When the (100) surface of Pt2Ni3 in C2/m (11.2 Å film) is calculated with GGA-PBE, the vacuum work function is 5.24 eV.

When a (11$\bar{2}$0)-oriented Sn$_2$GeSi surface in R3m, no. 160 (hydrogen-terminated film, 4.3 Å thick) is calculated with GGA-PBEsol, the E$_{surf}$ with the bulk solid and H$_2$ molecules as reference states is 0.354 J m⁻².

When TaNbAsP in P3m1 is calculated with GGA-PBE, the lowest q = 0 optical phonon frequency ν$_{opt}$ (minus sign if imaginary) is 171.2 cm-1.

We ran r²SCAN on a (001)-oriented PdSn$_4$ surface in Ccce, no. 68 (9.6 Å thin film) and found that its N(E) within ~0.2 eV of E$_F$ is 0.443 states/eV per atom.

We ran GGA-PBE on Ge$_\text{i}^{×}$ in SiGe in P1, no. 1 (supercell of 48 atoms, under germanium-rich conditions) (remark: doubtful) and found that its ΔE$_f$ is 3.41 eV.

We ran r²SCAN+D4 on a sheet of BiSbSe2Te in R3m (1 layer) and found that its conduction band minimum below the vacuum level is 4.58 eV.

We ran optB88-vdW on a (11$\bar{2}$0)-oriented NiAl surface in R$\bar{3}$m, no. 166 (8.2 Å thin film) and found that its vacuum work function is 4.51 eV. In the lab, NiAl (CsCl structure (B2), Pm-3m) shows a work function of 4.81 eV ((110) face, photoemission low-energy cutoff).

When V$_\text{P}^{×}$ (next to 3 Al and 1 Ga) in GaAlP$_2$ in P3m1, no. 156 (36-site supercell) is calculated with GGA-PBE, the mean outward displacement of first-shell atoms from the defect site is -0.166 Å and the largest displacement magnitude among host-lattice atoms is 0.198 Å.

When a (11$\bar{2}$0)-oriented Fe$_2$VN$_3$ surface in P3m1, no. 156 (4.5 Å thin film) is calculated with GGA-PBEsol (remark: doubtful), the mean nearest-neighbour (NN) spacing is 1.775 Å, the slab thickness between the outermost nuclei is 3.244 Å and the minimum interatomic distance is 1.711 Å.

When a (110)-oriented rock salt LiCl surface (3.6 Å thin film) is calculated with r²SCAN, the mean nearest-neighbour (NN) spacing is 2.308 Å, the slab thickness between the outermost nuclei is 1.930 Å and the minimum interatomic distance is 2.308 Å.

When FeNiB in Ima2, no. 46 is calculated with DFT-LDA, the N(E) within ~0.2 eV of E$_F$ is 0.783 states/eV per atom, the spin polarization near E$_F$ is -40.57 % and the largest local spin magnetic moment μ$_{spin}$ is 2.040 μB.

When PdSe2 in Pa-3 is calculated with GGA-PBE, the N(E) within ~0.4 eV of E$_F$ is 0.573 states/eV per atom.

When a (11$\bar{2}$0)-oriented PdTeSe surface in P3m1, no. 156 (3.9 Å thin film) is calculated with GGA-PBEsol, the conduction band minimum below the vacuum level is 4.12 eV.

When a (110)-oriented GaP surface (11.5 Å thin film) is calculated with PW91, the conduction band minimum below the vacuum level is 4.15 eV. In experiments on the (110) surface of GaP (F-43m), the electron affinity is 3.74 eV ((110) face, photoemission ionisation energy less the band gap).

We ran PBE0@PBE on a (010)-oriented ferroelectric NaNO$_2$ surface (13.6 Å thin film) and found that its theoretical min. direct gap is 4.706 eV. As measured, bulk NaNO2 (Imm2) has an optical gap of 3.14 eV (single crystal, 298 K, approximate, optical absorption edge).

When a (100)-oriented TiTaGe$_2$Si$_2$ surface in C2, no. 5 (6.5 Å thin film) is calculated with GGA-PBEsol, the N(E) within ~0.2 eV of E$_F$ is 0.571 states/eV per atom.